Computed values

Formula	Space group	Case	observed	Functional	Remark	Result
MoS2Te2W	-	2D sheet	-	GGA-PBEsol	doubtful	ionization energy 4.46 eV
ordered Mg0.5Zn0.5O	Pm	-	Mg0.5Zn0.5O (alloy): band gap = 4.5 eV (film)	r²SCAN	-	calculated VBM–CBM gap 2.16 eV
Al2As4Ga3P	R3m	-2% uniaxial strain along [0001]	-	GGA-PBE	-	average volume per atom 22.8 Å^3/atom
Te2W	-	2D sheet, +2% uniaxial strain in its plane, at right angles to a shortest lattice vector	-	GGA-PBEsol	-	electron work function 4.45 eV
Pt4SiGe3	Pm	-	-	GGA-PBE	-	average volume per atom 16.6 Å^3/atom
Sc2GeHfO6	R-3	at 3 GPa	-	GGA-PBEsol	-	unit-cell parameter a 5.469 Å; lattice parameter c 14.85 Å; density ρ 5.662 g/cc; nearest-neighbor distance averaged over all atoms 2.049 Å; mean distance between the germanium site and the 6 closest atoms 2.302 Å
O6Si2Zr	C222	-	-	RPBE	-	heat of formation -2.71 eV/atom
KS2Y	R-3m	+3% biaxial strain in the (0001) plane	-	GGA-PBE	-	strain perpendicular to the (0001) plane -1.867 %
ordered Hf0.75Zr0.25S2	Immm	-	-	MACE-MPA-0 (machine-learned potential)	-	heat of formation -1.43 eV/atom
ordered GeTe0.5Se0.5	-	2D sheet, +2% uniaxial strain along a shortest lattice vector	-	GGA-PBE	-	effective mass of electrons 0.12 mₑ
Fe2MnPd3	P4/mmm	-	-	PET-OMat-S (machine-learned potential)	-	Hill-averaged shear modulus G_H 62.81 GPa; VRH Young's modulus 161.0 GPa; second-order elastic constant C11 221.9 GPa; second-order elastic constant C12 39.57 GPa; second-order elastic constant C13 101.2 GPa; second-order elastic constant C33 181.1 GPa
rutile ZnF2	P42/mnm	-	band gap = 7.0 eV	HSE	-	calculated VBM–CBM gap 6.07 eV
C3HfTaV	P3m1	+1.5% biaxial strain in the (0001) plane, other dimensions held	-	GGA-PBE	-	nearest-neighbor distance averaged over all atoms 2.216 Å; minimum first-shell coordination distance d_min of C 2.173 Å; longest C–X distance (X = first-shell neighbor) 2.333 Å
NW	P6_3/mmc	+3% biaxial strain in the (0001) plane	unstrained NW (P-6m2): volume = 10.23 Å³/atom (diffraction)	PET-OMat-S (machine-learned potential)	-	average volume per atom 10.7 Å^3/atom
Au2InNiSn	P3m1	-	-	PET-OMat-S (machine-learned potential)	without LO-TO splitting	ω_max(Γ) 152 cm⁻¹
Na2NbO6Ta	R3	+2% biaxial strain in the (0001) plane, other dimensions held	-	GGA-PBE	doubtful	hole effective mass (harmonic mean over directions) 2.999 mₑ
antiperovskite AlNTi3	-	-1.5% uniaxial strain along [110]	-	GGA-PBE	-	min. optical phonon freq. at Γ (imag. as negative) 119.4 cm⁻¹
SiO2	P3121	at 5 GPa	SiO2 (P3221) at ambient pressure: volume = 12.56 Å³/atom (298 K, diffraction)	Vashishta (force field)	-	average volume per atom 11.3 Å^3/atom
CaO6Ru2Sr	I-42m	+2.4% biaxial strain in the (001) plane	-	GGA-PBE	-	strain perpendicular to the (001) plane -4.288 %
InPd2Sr2	C2/c	-	-	r²SCAN	-	D(E) averaged from about 0.2 eV below to about 0.2 eV above E_F 0.372 states/eV per atom
MoNb	R-3m	-	-	r²SCAN	-	heat of formation 0.27 eV/atom
Ge2N2O	Cmc21	-0.5% uniaxial strain along [001]	unstrained Ge2N2O (Cmc21): volume = 13.68 Å³/atom (diffraction)	GGA-PBEsol	-	average volume per atom 13.9 Å^3/atom
Co3Mn3Sn2	P-4m2	-	-	GGA-PBEsol	-	heat of formation 0.08 eV/atom
h-BN	-	+2.4% biaxial strain in the (0001) plane	unstrained BN (hexagonal, P63/mmc): band gap = 6.4 eV (approximate)	GW (G0W0 from PBEsol)	-	calculated VBM–CBM gap 4.83 eV